{"compound": "Cd2PI", "space_group": "No. 160", "method": "LDA", "volume per atom [Å^3/atom]": 29.5}
{"compound": "Co2AlNi", "space_group": "P-6m2", "method": "MACE-MPA-0 (machine-learned potential)", "volume per atom [Å^3/atom]": 11.6}
{"compound": "Ga", "space_group": "I-43d", "system": "-0.5% biaxial strain in the (111) plane", "method": "PET-OMAD-S (machine-learned potential)", "volume per atom [Å^3/atom]": 17.8, "expt.": "unstrained Ga (Cmcm): volume 18.63 Å³/atom (220 K, diffraction)"}
{"compound": "HfTiGeSi3", "space_group": "No. 5", "system": "-1.6% biaxial strain in the (010) plane", "method": "PET-OMat-S (machine-learned potential)", "volume per atom [Å^3/atom]": 15.4}
{"compound": "ScTaO4", "space_group": "No. 65", "method": "WC", "volume per atom [Å^3/atom]": 11.8}
{"compound": "Zr3O", "space_group": "No. 182", "method": "LDA", "volume per atom [Å^3/atom]": 17.1, "expt.": "Zr3O (R-3c): volume 17.83 Å³/atom (diffraction)"}
{"compound": "ordered Mg0.5Cd0.5S", "space_group": "No. 156", "method": "PBE", "volume per atom [Å^3/atom]": 24.6}
{"compound": "Pd2Si", "space_group": "No. 189", "method": "PET-OMat-S (machine-learned potential)", "volume per atom [Å^3/atom]": 14.4, "expt.": "volume 13.94 Å³/atom (diffraction)"}
{"compound": "HfVN2", "space_group": "No. 47", "method": "PBE", "volume per atom [Å^3/atom]": 10.6}
{"compound": "LiCuS", "space_group": "No. 194", "method": "PBE", "volume per atom [Å^3/atom]": 15.2}
{"compound": "rhombohedral BaTiO3", "system": "-2.4% biaxial strain in the (0001) plane", "method": "vdW-DF-cx", "volume per atom [Å^3/atom]": 12.3, "expt.": "unstrained BaTiO3 (R3m): volume 12.83 Å³/atom (diffraction)"}
{"compound": "Cd3Al2SnO8", "space_group": "No. 8", "method": "r2SCAN", "volume per atom [Å^3/atom]": 12.2}
{"compound": "ScGe2SbTe5", "space_group": "P3m1", "method": "rev-vdW-DF2", "volume per atom [Å^3/atom]": 29.2}
{"compound": "Cs2Pb2Cl3I3", "space_group": "No. 115", "method": "PBEsol", "volume per atom [Å^3/atom]": 42.6}
{"compound": "elpasolite Cs2NaScBr6", "method": "PBEsol", "volume per atom [Å^3/atom]": 33.2}
{"compound": "YSi2NbO8", "space_group": "I-4", "method": "PBE", "volume per atom [Å^3/atom]": 10.3}
{"compound": "Pd6GeSi2", "space_group": "No. 189", "system": "+0.5% uniaxial strain along [11-20]", "method": "PBEsol", "volume per atom [Å^3/atom]": 14.2}
{"compound": "Sr2SnRuO6", "space_group": "I4/m", "method": "PBE", "volume per atom [Å^3/atom]": 13.2}
{"compound": "Cs2MnFeS4", "space_group": "Imm2", "method": "PBE", "remark": "not the ground state", "volume per atom [Å^3/atom]": 29.8}
{"compound": "NaSn3", "space_group": "No. 221", "system": "-1.2% uniaxial strain along [001]", "method": "LDA", "volume per atom [Å^3/atom]": 24.9}
{"compound": "NaEuHfWO6", "space_group": "No. 216", "method": "SevenNet-0 (machine-learned potential)", "volume per atom [Å^3/atom]": 13.4}
{"compound": "ordered Hf0.5Zr0.5O2", "space_group": "No. 115", "system": "+1.6% biaxial strain in the (110) plane", "method": "PET-OMAD-S (machine-learned potential)", "volume per atom [Å^3/atom]": 11.3}
{"compound": "K2Ca2AsBi", "space_group": "No. 99", "method": "PBEsol", "volume per atom [Å^3/atom]": 36.1}
{"compound": "SrNi2Ge2", "space_group": "No. 139", "method": "AM05", "volume per atom [Å^3/atom]": 17.4}
{"compound": "fcc Ir", "system": "at 15 GPa", "method": "PBE", "volume per atom [Å^3/atom]": 14.0, "expt.": "Ir (Fm-3m) at ambient pressure: volume 14.15 Å³/atom (diffraction)"}
{"compound": "hcp Re", "method": "r2SCAN", "volume per atom [Å^3/atom]": 14.7, "expt.": "volume 14.71 Å³/atom (diffraction)"}
{"compound": "Cu6In3Al2GaO12", "space_group": "No. 162", "method": "PET-OMat-S (machine-learned potential)", "volume per atom [Å^3/atom]": 12.4}
{"compound": "SnGeSi4N8", "space_group": "No. 6", "method": "GFN1-xTB (tight binding)", "volume per atom [Å^3/atom]": 11.8}
{"compound": "In2TeS", "space_group": "Ima2", "system": "at 3 GPa", "method": "r2SCAN", "volume per atom [Å^3/atom]": 27.0}
{"compound": "ordered Ge0.5Si2.5N4", "space_group": "No. 6", "system": "-0.8% biaxial strain in the (001) plane", "method": "GFN1-xTB (tight binding)", "volume per atom [Å^3/atom]": 11.5}
{"compound": "ordered In0.5Sc0.5N", "space_group": "No. 156", "method": "revPBE", "volume per atom [Å^3/atom]": 15.5}
{"compound": "SnGe2", "space_group": "No. 187", "system": "+2% biaxial strain in the (0001) plane", "method": "PET-MAD-S 1.6+D3(BJ) (machine-learned potential)", "volume per atom [Å^3/atom]": 27.6}